Simulation summary

* LiVF6 [C2/m]: HISS calculated largest eigenvalue gap in the neighborhood of the Fermi level 5.922 eV, calculated occupied-unoccupied gap 5.922 eV
* stannite Cu₂CdSnSe₄ [I4̄2m, #121]: B1WC calculated largest eigenvalue gap in the neighborhood of the Fermi level 0.635 eV, calculated occupied-unoccupied gap 0.635 eV; vs measured: band gap = 0.96 eV (tetragonal)
* Sc3In2Al3N8 [P3m1]: DD-r2SCANH calculated largest eigenvalue gap in the neighborhood of the Fermi level 2.875 eV, calculated occupied-unoccupied gap 2.875 eV
* FrRuF₆ [R3̄m, #166], neutral Cuᵢ defect, simulation box of 24 atoms: DFT-HSE06 calculated largest eigenvalue gap in the neighborhood of the Fermi level 1.735 eV, calculated occupied-unoccupied gap 1.735 eV, net μ_spin per cell 8 Bohr magnetons, largest atomic spin magnetic moment 1.897 Bohr magnetons
* α-CaB₂H₈ [Fddd, #70], neutral Caᵢ defect, simulation box of 44 atoms: DFT-HSE06 calculated largest eigenvalue gap in the neighborhood of the Fermi level 5.500 eV, calculated occupied-unoccupied gap 0.000 eV, net μ_spin per cell 0.000 Bohr magnetons, largest atomic spin magnetic moment 0.000 Bohr magnetons
* Sb₂S₃ [P2₁/c, #14], Si_Sb defect (site 1 of 2), substituted fraction x = 1/16: DD-r2SCANH calculated largest eigenvalue gap in the neighborhood of the Fermi level 1.903 eV, calculated occupied-unoccupied gap 1.903 eV, net μ_spin per cell 1 Bohr magnetons, largest atomic spin magnetic moment 0.256 Bohr magnetons; vs measured: undoped Sb2S3 (orthorhombic): band gap = 1.7 eV (0 K, approximate)
* CsB₃H₃ [Fm3̄m, #225], Al_B defect, substituted fraction x = 1/24: DFT-PBEsol calculated largest eigenvalue gap in the neighborhood of the Fermi level 3.511 eV, calculated occupied-unoccupied gap 3.511 eV
* SrCa8Sb6 [R-3]: DFT-PBEsol (remark: doubtful: it relaxed to a cell whose proportions differ from the given one's by over 8%) calculated largest eigenvalue gap in the neighborhood of the Fermi level 0.582 eV, calculated occupied-unoccupied gap 0.582 eV
* BeCdSe₂ [I4̄2d, #122], neutral V_Be defect, simulation box of 32 atoms: DFT-HSE06 calculated largest eigenvalue gap in the neighborhood of the Fermi level 2.447 eV, calculated occupied-unoccupied gap 0.000 eV
* Mg₂FeTaO₆ [R3, #146], neutral Ta_Fe defect, simulation box of 40 atoms: DFT-PBEsol (remark: not the ground state) calculated largest eigenvalue gap in the neighborhood of the Fermi level 1.160 eV, calculated occupied-unoccupied gap 0.000 eV
* LiNbO3-type MgTiO3 [R3c]: DD-RSH-CAM calculated largest eigenvalue gap in the neighborhood of the Fermi level 6.567 eV, calculated occupied-unoccupied gap 6.567 eV; vs measured: MgTiO3 (geikielite, R-3): band gap = 3.7 eV
* Cd₂Zn₃S₂Se₃ [Cm, #8], neutral V_Zn defect (next to 3 S and 1 Se), simulation box of 30 atoms: DD-r2SCANH (remark: doubtful: the moment doesn't fit the electron count, so bands are partly filled on this k-mesh) calculated largest eigenvalue gap in the neighborhood of the Fermi level 1.881 eV, calculated occupied-unoccupied gap 0.000 eV, net μ_spin per cell 1 Bohr magnetons, largest atomic spin magnetic moment 0.255 Bohr magnetons
* MgBi2O4 [C2/m], Se substituting for O (next to 1 Bi and 2 Mg), 1 in 16: DFT-HSE06 calculated largest eigenvalue gap in the neighborhood of the Fermi level 2.658 eV, calculated occupied-unoccupied gap 2.658 eV
* LiNbO3-type ZnTiO₃ [R3c, #161]: DD-r2SCANH calculated largest eigenvalue gap in the neighborhood of the Fermi level 4.965 eV, calculated occupied-unoccupied gap 4.965 eV; vs measured: ZnTiO3 (R-3): band gap = 3.06 eV
* Fr₂Na₃Br₅ [C2/m, #12]: HISS calculated largest eigenvalue gap in the neighborhood of the Fermi level 5.395 eV, calculated occupied-unoccupied gap 5.395 eV
* GeBi4Te7 [P-3m1], S substituting for Te (site 2 of 4), 1 in 21: DFT-HSE06 calculated largest eigenvalue gap in the neighborhood of the Fermi level 0.924 eV, calculated occupied-unoccupied gap 0.924 eV; vs measured: undoped GeBi4Te7 (P-3m1): band gap = 0.21 eV (powder, temperature dependence of resistivity in the intrinsic region)